First-principles data

orthorhombic V4MoW3 in Fmmm by SevenNet-0 (machine-learned potential) → highest zone-centre vibration of the computed cell 214.8 cm⁻¹
CuGaSeTe in I212121, +0.8% biaxial strain in the (100) plane by DFT-PBEsol (remark: doubtful: the gap is so narrow that the bands may be crossed or inverted) → theoretical smallest direct gap 0.051 eV; vs experimental value: CuGaSeTe (I-42d): band gap = 1.5 eV (film, optical transmittance and reflectance)